Computed values

Q: What does OFR2 give for monoclinic Ge$_3$Si [C2]?
A: The theoretical widest gap near the Fermi level is 0.769 eV and the theoretical gap between filled and empty levels is 0.769 eV.

Task: estimate the HSE06 result for Zn5S4Te [I-4].
Answer: theoretical widest gap near the Fermi level 2.958 eV and theoretical gap between filled and empty levels 2.958 eV

Task: estimate the HSE06 result for a neutral vacant Se site (VSe) (site 5 of 5) in triclinic Cs$_2$PSe$_5$ [P$\bar{1}$] (32-atom cell).
Answer: theoretical widest gap near the Fermi level 2.215 eV and theoretical gap between filled and empty levels 2.215 eV

Q: What does HSE06 give for Br replacing P (BrP) in chalcopyrite MgSiP$_2$ (1 in 32)?
A: The theoretical widest gap near the Fermi level is 1.531 eV and the theoretical gap between filled and empty levels is 0.396 eV.
Experimentally, undoped MgSiP2 (chalcopyrite, I-42d) has a band gap of 2.03 eV (298 K, pseudodirect, E perpendicular to c, photoconductivity).

Task: estimate the HSE06 result for a neutral Ba vacancy (site 1 of 3) in Ba3MgTaNbO9 [P3m1] (30-atom cell).
Answer: theoretical widest gap near the Fermi level 3.366 eV, theoretical gap between filled and empty levels 0.000 eV, net spin moment of the cell 2 μB and largest spin moment on one atom 0.537 μB

Q: What does HSE12 give for a neutral N vacancy (site 2 of 5) in Sr3Ga3N5 [P-1] (44-atom cell)?
A: The theoretical widest gap near the Fermi level is 1.252 eV, the theoretical gap between filled and empty levels is 0.919 eV, the net spin moment of the cell is 1 μB and the largest spin moment on one atom is 0.082 μB.

Q: What does DD-r²SCANH give for Se replacing O (SeO) (4-fold site) in M'-YTaO$_4$ (6.25% Se)?
A: The theoretical widest gap near the Fermi level is 5.368 eV and the theoretical gap between filled and empty levels is 5.368 eV.
Measurements on YTaO4 (P2/c) find an optical gap of 5.1 eV (at an unstated temperature, from absorption and luminescence, on a powder).

Task: estimate the HSE06 result for S replacing N (SN) in monoclinic Ga$_6$NP$_2$As$_3$ [Pm] (1 in 4).
Answer: theoretical widest gap near the Fermi level 0.271 eV and theoretical gap between filled and empty levels 0.000 eV

Task: estimate the HSE06 result for a neutral vacant Zn site (VZn) in rhombohedral CdZn$_3$Se$_3$Te [R3m] (32-atom cell).
Answer: theoretical widest gap near the Fermi level 1.785 eV and theoretical gap between filled and empty levels 0.000 eV

Q: What does HSE06 give for barium manganese tungstate (Ba2MnWO6) [I4/mmm, tetragonal] (remark: not the ground state; doubtful)?
A: The theoretical widest gap near the Fermi level is 2.199 eV.

Q: What does optB88-vdW give for Sb replacing S (SbS) (site 1 of 4) in monoclinic Mg$_2$Pb$_5$S$_7$ [C2/m] (1 in 21)?
A: The theoretical widest gap near the Fermi level is 0.328 eV and the theoretical gap between filled and empty levels is 0.000 eV.

Task: estimate the HSE06 result for H substituting for O in SrIn2O4 [Fd-3m] (1 in 16).
Answer: theoretical widest gap near the Fermi level 3.302 eV and theoretical gap between filled and empty levels 0.000 eV
Experiment gives undoped SrIn2O4 (tunnel structure, Pnma) a band gap of 3.6 eV.